Computed values

When tetragonal NbO4V(001) surface (I41/a) (thickness t = 12.6 Å) is calculated with r2SCAN, the valence band maximum below the vacuum level is 4.95 eV.
When a Zn dopant on a Ga site (Zn_Ga) in orthorhombic Al3As3GaP (Pmm2) (1/4 substitution) is calculated with PET-MAD-S 1.6+D3(BJ) (machine-learned potential), the ΔE_sub is 0.55 eV.
When W substituting for Ta (15-fold site) in Ta7Ir6 (R-3m) (1 in 28) is calculated with mBEEF (remark: doubtful: it includes the strain energy of another functional's geometry), the ΔE_sub is 0.93 eV.
When a Pb dopant on a Ca site (Pb_Ca) (4-fold site) in orthorhombic Ca5HSn3 (Fmmm) (1/20 substitution) is calculated with HISS, the electronic DOS in a window of about ±0.4 eV centered on the Fermi energy is 0.300 states/eV per atom.
When a Mo dopant on a Ta site (Mo_Ta) in rhombohedral CrMn3Ta2 (R-3m) (1/8 substitution) is calculated with r2SCAN (remark: doubtful), the electronic DOS in a window of about ±0.4 eV centered on the Fermi energy is 0.752 states/eV per atom, the spin polarization near the Fermi level is 20.59 %, the M_tot per cell is 19.03 Bohr magnetons and the maximum site-projected spin moment is 2.382 Bohr magnetons.
When NaCd2InS4 (Cm) is calculated with MACE-MPA-0 (machine-learned potential), the arithmetic mean of the Voigt and Reuss shear moduli is 12.18 GPa, the polycrystalline Young's modulus (Hill) is 33.26 GPa, the Hill-averaged Poisson ratio is 0.365, the isotropic aggregate VP is 3.889 km/s, the transverse acoustic velocity vT in polycrystalline form is 1.794 km/s and the elastic-constant Debye temperature TD is 200.8 K.
When cubic BInZr3 (Pm-3m) is calculated with PBEsol, the bulk modulus is 122 GPa.
When F substituting for O in MoOBr4 (I4) (1 in 5) is calculated with LDA (remark: doubtful: it includes the strain energy of another functional's geometry), the ΔE_sub is -0.89 eV.
When a neutral O interstitial in Hf3SiC (Cmcm) (30-atom cell, from the pure elements) is calculated with r2SCAN (remark: doubtful), the energy of formation is -3.83 eV.
We ran optB86b-vdW on a Sb dopant on a P site (Sb_P) in monoclinic Fe2O7P2 (C2/m) (1/6 substitution) and found that its M_tot per cell is 24 Bohr magnetons and its maximum site-projected spin moment is 3.599 Bohr magnetons.
We ran r2SCAN on a P dopant on a C site (P_C) (site 3 of 4) in trigonal C4Hf2Nb3Ti3 (P3m1) (1/16 substitution) and found that its ΔE_sub is 1.17 eV.
When a Ba dopant on a Sr site (Ba_Sr) (next to 4 Sn and 12 Zn) in orthorhombic Sn3Sr2Zn5 (Cmm2) (1/6 substitution) is calculated with r2SCAN, the unit cell dimension a is 6.365 Å, the length of lattice vector b is 6.375 Å, the unit-cell parameter c is 11.59 Å, the ⟨d⟩ from the doped site to its 16 NNs is 3.538 Å and the change in average atomic volume is 1.190 %.
When orthorhombic BaHg2(110) surface (Imma) (thickness t = 10.8 Å) is calculated with BEEF-vdW, the electronic DOS in a window of about ±0.2 eV centered on the Fermi energy is 0.798 states/eV per atom.
When BaMn2Al9 (P6/mmm) is calculated with r2SCAN (remark: doubtful), the elastic stiffness constant C44 is 64.23 GPa and the Hill-averaged Poisson ratio is 0.198.
We ran r2SCAN+D3(BJ) on As substituting for S in LaSAt (R-3m) (1 in 8) and found that its unit cell dimension a is 4.761 Å, its unit-cell parameter c is 33.81 Å, its ⟨d⟩ from the doped site to its 4 NNs is 2.942 Å and its change in average atomic volume is 0.999 %.
When hexagonal LaMg3(0001) surface (P63/mmc) (thickness t = 10.5 Å) is calculated with vdW-DF-C09 (remark: doubtful), the electronic DOS in a window of about ±0.2 eV centered on the Fermi energy is 0.882 states/eV per atom.
We ran rVV10 on cubic CoRhSnTi (F-43m) (remark: not the ground state; doubtful: it includes the strain energy of another functional's geometry) and found that its formation enthalpy is -0.42 eV per atom.
We ran HSE06 on a (110)-oriented film of Au3In3Sn2 (approximately 10 Å in thickness, {110}-oriented in the parent tetragonal frame, silver in place of the outermost indium) and found that its electronic DOS in a window of about ±0.2 eV centered on the Fermi energy is 0.273 states/eV per atom.
Experiment gives RuS2 (Pa-3) a volume of 14.72 Å³/atom (diffraction). When pyrite-type RuS2 (Pa-3) is calculated with PBEsol, the cell volume per atom is 14.5 Å3/atom.
We ran LDA on a neutral Hg vacancy (site 3 of 3) in CdHg2Te3 (Pmm2) (24-atom cell, from the pure elements) (remark: doubtful: it includes the strain energy of another functional's geometry) and found that its energy of formation is 2.13 eV.
We ran rVV10 on a 2D sheet of monoclinic Hf4PtS10 (C2/m) (thickness of 2 layers) and found that its cleavage energy is 0.40 J/m^2.
We ran EAM (force field) on tetragonal Al5Co2Ta (I4/mmm) (remark: doubtful: it relaxed to a cell whose proportions differ from the given one's by over 8%) and found that its elastic stiffness constant C44 is 56.64 GPa, its Hill-averaged Poisson ratio is 0.388, its isotropic aggregate VP is 5.208 km/s, its transverse acoustic velocity vT in polycrystalline form is 2.227 km/s and its elastic-constant Debye temperature TD is 303.1 K.
When tetragonal CuMg4Pd5 (P4/mmm) is calculated with r2SCAN, the electronic DOS in a window of about ±0.2 eV centered on the Fermi energy is 0.276 states/eV per atom.
We ran r2SCAN on triclinic Hf2N7OTaZr5 (P1) (closely spaced dopants) (remark: doubtful: the reference from which the result counts may be unsound) and found that its binding energy Eb of the defect pair (negative for attraction) is 0.283 eV.
We ran HSE06 on orthorhombic La2LuNbO7 (Ama2) and found that its density ρ is 7.040 g cm⁻³, its average nearest-neighbour interatomic distance is 2.103 Å, its unit cell dimension a is 7.668 Å, its length of lattice vector b is 7.509 Å, its unit-cell parameter c is 10.78 Å and its average bond length from La to its 4 closest atoms is 2.417 Å.
When a neutral Br vacancy (V_Br) in monoclinic BrSSb (C2/m) (vs. pure elements, 36 atoms/cell) is calculated with PET-OMat-S (machine-learned potential) (remark: doubtful: it includes the strain energy of another functional's geometry), the energy of formation is 1.77 eV.
When monoclinic Co2Ge4La3(010) surface (C2/m) (thickness t = 4.2 Å) is calculated with HISS, the theoretical electronic band gap is 0.00 eV.
When orthorhombic AlOTi3 (Cmcm) is calculated with SevenNet-l3i5 (machine-learned potential) (remark: without LO-TO splitting), the highest optical phonon frequency at Γ is 433 cm-1.
When a neutral Li vacancy (V_Li) in tetragonal K2Li2SSe (P4mm) (24-atom supercell) is calculated with r2SCAN, the average displacement of first-nearest-neighbor atoms away from the defect site is 0.103 Å and the displacement d_max of the most displaced host atom is 0.211 Å.
When tetragonal AlAs5In4(100) surface (I-4) (thickness t = 14.2 Å) is calculated with HSE06, the theoretical electronic band gap is 1.42 eV.
When V substituting for Ta (site 3 of 3) in Ta3WO6 (R3) (1 in 12) is calculated with r2SCAN, the unit cell dimension a is 4.882 Å, the unit-cell parameter c is 16.45 Å, the ⟨d⟩ from the doped site to its 6 NNs is 2.119 Å and the change in average atomic volume is 0.547 %.
We ran vdW-DF3-opt1 on a (10-10) film of Ag5Al (about 9 Å thick ({11-20} on the underlying hexagonal axes), with Cu for the outermost Ag) and found that its electron work function is 4.74 eV.